First-principles data

With PBEsol, we obtain for PtAgF4 (Fmmm, orthorhombic) a near-Fermi-level density of states (DOS, window half-width ≈ 0.4 eV) of 1.017 states/eV per atom.

Calculations on Ti2SnS6 (P-31m) with LAK (remark: doubtful: it includes the strain energy of another functional's geometry) yield a ΔH_f of -1.11 eV atom⁻¹.

With r²SCAN+SOC, we obtain for In substituting for Al (site 2 of 3) in Ti4TaAl5 (P4/mmm) (1 in 20) a near-Fermi-level density of states (DOS, window half-width ≈ 0.4 eV) of 0.728 states/eV per atom.

Calculations on Nb_W in CrWN2 (Pmm2, orthorhombic) (-1.6% biaxial strain in the (001) plane ({10-10} of the parent hexagonal lattice), 25% Nb doping) with vdW-DF-C09 yield a near-Fermi-level density of states (DOS, window half-width ≈ 0.4 eV) of 0.560 states/eV per atom.

With MACE-MPA-0 (machine-learned potential), we obtain for MgZr3Pt2PdAl2 (Amm2) a shear modulus (VRH average) of 40.01 GPa, a Hill-averaged Young's modulus of 109.2 GPa, an isotropic Poisson ratio (VRH) of 0.364, a longitudinal acoustic velocity (polycrystalline average) of 4.684 km s⁻¹, a polycrystalline shear wave velocity of 2.165 km s⁻¹ and a Debye temperature derived from elastic moduli of 275.3 K.

With HSE06, we obtain for Ta3W (P4/mmm, tetragonal) a volume of 17.4 A^3/atom.

With HSE06, we obtain for SnPb (I-4m2, tetragonal) a ΔH_mix from the I41/amd end members Sn and Pb of 28.66 meV per atom.

Calculations on Ag substituting for Pd (site 1 of 3) in La2Pd4Ge3Si (P-4m2) (1 in 16) with r²SCAN yield an a-axis lattice constant of 4.361 Å, a cell length c of 10.13 Å, an avg. dopant–NN distance (4 neighbors) of 2.633 Å and a change in cell volume per atom of 0.455 %.

Calculations on ordered Zr0.5Ti0.5O2(110) surface (I4_1md, tetragonal) (film 4.7 angstroms in thickness) with HSE06 yield a calculated bandgap of 5.46 eV. In experiments on bulk Zr0.5Ti0.5O2 (alloy, Pbcn), the band gap is 3.65 eV (diffuse reflectance at room temperature).

With r²SCAN, we obtain for the (110) surface of Ca2MgPAs (Cmc21) (12.2 Å film) a surface formation energy of 1.14 J/m².

With r²SCAN, we obtain for YRh2Sn (I4/mmm, tetragonal) an a-axis lattice constant of 4.492 Å and a cell length c of 7.137 Å.

With r²SCAN+rVV10, we obtain for In_Sn in SnZrBr6 (C2/m, monoclinic) (1 out of 4) a net spin magnetisation per cell of 1 μB and a largest local magnetic moment (spin contribution) of 0.305 μB.

With PBEsol, we obtain for ScRhCoSi2(100) surface (I-4m2, tetragonal) (film 3.8 angstroms in thickness) a surface formation energy of 2.21 J/m².

With PBEsol0, we obtain for N substituting for O (next to 2 Ti) in Ba3Ti2PbO9 (P-3m1) (1 in 18) (remark: doubtful: the run may have ended in a false, metastable or unconverged electronic or spin state) a calculated widest band gap in the vicinity of the Fermi level of 1.250 eV and a calculated HOMO-LUMO gap of 0.000 eV.

With r²SCAN+rVV10, we obtain for Mg substituting for Ag in NaAgO (Cmme) (1 in 8) a calculated widest band gap in the vicinity of the Fermi level of 1.051 eV and a calculated HOMO-LUMO gap of 0.000 eV.

With PBEsol, we obtain for Pb_Na in rhombohedral NaNbO3 (R3c, rhombohedral) (1 out of 8) a calculated widest band gap in the vicinity of the Fermi level of 1.960 eV and a calculated HOMO-LUMO gap of 0.000 eV. When NaNbO3 (Pbcm) is measured, the optical gap is 3.5 eV (at an unstated temperature, by electron energy-loss spectroscopy, on a polycrystal).

With r²SCAN, we obtain for LiReO3 (R3c) a calculated bandgap of 0.00 eV.

Calculations on Cu2Pd3O8 (Imm2, orthorhombic) with PBEsol+DMFT yield a largest persistent d-electron local moment in the paramagnet of 0.645 μB and a largest instantaneous d-shell magnetic moment of 1.142 μB.

With vdW-DF-cx, we obtain for Se_S in Zr2AgS4 (Fd-3m, cubic) (1 out of 32) a near-Fermi-level density of states (DOS, window half-width ≈ 0.4 eV) of 0.412 states/eV per atom.

Calculations on PdCu2Al(110) surface (F-43m, cubic) (film 8.3 angstroms in thickness) with LDA (remark: doubtful: it includes the strain energy of another functional's geometry) yield a surface formation energy of 1.72 J/m².

With HSEsol, we obtain for Rb2TeBr6(101) surface (I4/m, tetragonal) (film 18.6 angstroms in thickness) a CBM depth below vacuum of 3.72 eV.

Calculations on CaMgIn(100) surface (Pnma, orthorhombic) (film 7.7 angstroms in thickness) with LDA yield a calculated bandgap of 0.00 eV.

With LDA, we obtain for the (110) surface of Fe2CoGe (F-43m) (6.0 Å film) a near-Fermi-level density of states (DOS, window half-width ≈ 0.2 eV) of 0.963 states/eV per atom, a degree of spin polarisation around E_F of -35.96 % and a largest local magnetic moment (spin contribution) of 2.566 μB.

Calculations on Mg3Zn18S9P2Te10 (Cm, monoclinic) (dopants close together) with PBEsol (remark: doubtful: the k-mesh, or the interpolation on it, may be too coarse) yield a pair interaction energy E_int (negative values indicate attraction) of 0.113 eV.

Calculations on SrRuZnP(100) surface (P4/nmm, tetragonal) (film 11.8 angstroms in thickness) with HSE06 yield a calculated bandgap of 0.00 eV.

Calculations on layered perovskite K2ZnF4 with GW (G₀W₀@r²SCAN) yield a calculated widest band gap in the vicinity of the Fermi level of 8.556 eV and a calculated HOMO-LUMO gap of 8.556 eV.

With PBEsol, we obtain for CsFeGaF6(11-20) surface (P312, trigonal) (film 5.4 angstroms in thickness) a total magnetic moment per atom of 0.44 Bohr magnetons per atom.

Calculations on F_O (3-fold site) in Mg2WO5 (Cmcm, orthorhombic) (1 out of 30) with r²SCAN+D3(BJ)-ATM yield a calculated widest band gap in the vicinity of the Fermi level of 2.439 eV and a calculated HOMO-LUMO gap of 0.414 eV.

With r²SCAN+rVV10, we obtain for Mn4AuC2As(11-20) surface (P-6m2, hexagonal) (film 7.4 angstroms in thickness) a near-Fermi-level density of states (DOS, window half-width ≈ 0.2 eV) of 0.467 states/eV per atom, a degree of spin polarisation around E_F of -2.84 % and a largest local magnetic moment (spin contribution) of 3.488 μB.

With PET-OMAD-S (machine-learned potential), we obtain for MgLu2Ge2 (P4/mbm) a volume of 20.5 A^3/atom.

Calculations on a neutral Ga-on-Zn antisite (site 3 of 4) in Zn7Ga3 (P-1) (30-atom cell) with r²SCAN yield a near-Fermi-level density of states (DOS, window half-width ≈ 0.4 eV) of 0.252 states/eV per atom.

Calculations on neutral In_Se (site 5 of 6) in ordered In0.625Ga0.375Te0.25Se0.75 (P3m1, trigonal) (supercell of 48 atoms) with HSE06+D3(BJ) (remark: doubtful: a missing or small moment may come from starting with too little spin, or none) yield a calculated widest band gap in the vicinity of the Fermi level of 0.398 eV, a calculated HOMO-LUMO gap of 0.000 eV, a net spin magnetisation per cell of 0.000 μB and a largest local magnetic moment (spin contribution) of 0.000 μB.